Simulation summary

CuCrTiS4 (space group Imma), -0.5% biaxial strain in the (100) plane by r2SCAN => magnetic moment per atom 0.4 Bohr magnetons per atom
Sn4SSe2Te (space group No. 8) by r²SCAN+rVV10 (remark: doubtful: it includes the strain energy of another functional's geometry) => formation energy per atom -0.4 eV/atom
In2PAs (space group No. 115) by PBE => formation energy per atom -0.2 eV/atom
RbKCa2F6 (space group No. 225), uniaxial strain ∥ [001]: +1% by PBE => energy relative to the unstrained structure 0.699 meV/atom, axial stress under uniaxial loading (tensile positive) 0.927 GPa
InSc2AlN4 (space group P-4m2) by PBE (remark: doubtful) => mh* (harmonic average over directions) 6.748 mₑ
FeWN2 (space group No. 187) by LDA (remark: doubtful: it includes the strain energy of another functional's geometry) => formation energy per atom -0.6 eV/atom
IrMoO4 (space group No. 65), pressure: 20 GPa by LDA (remark: not the ground state) => D(EF) 0.546 states/eV per atom, spin polarisation near the Fermi level 33.80 %, maximum site-projected spin moment 0.300 μ_B
Ga4Al3P7 (space group No. 160), R3m ordering, 14% unlike pairs by LAK (remark: doubtful: it includes the strain energy of another functional's geometry) => formation energy per atom -0.7 eV/atom
BaZrFe4P4 (space group No. 12), (100) biaxial strain, ε = -0.8% by PBE => average volume per atom 15 Å³ per atom
Si2CN4 (space group No. 41), (001) biaxial strain, ε = -1% by PBE => cell length a 5.473 angstrom, cell length b 13.87 angstrom, cell parameter along the c axis 4.915 angstrom, D_calc 2.212 g/cm3, average distance from each atom to its closest neighbor 1.494 angstrom, minimum first-shell coordination distance d_min of Si 1.687 angstrom [measured: Si2CN4 (Aea2): a = 5.44, b = 13.58, c = 4.81 Å (powder, diffraction, on the paper's own axes)]
In3As2Sb (space group No. 8) by PET-OMAD-S (machine-learned potential) (remark: without LO-TO splitting) => maximum zone-center phonon frequency (no LO-TO splitting) 214 cm-1
K2Si4O9 (space group No. 2), uniaxial strain ∥ [100]: -1.6% by PBEsol => distance from potassium to the furthest atom in its first coordination sphere 3.076 angstrom, mean transverse strain ε_trans 0.121 %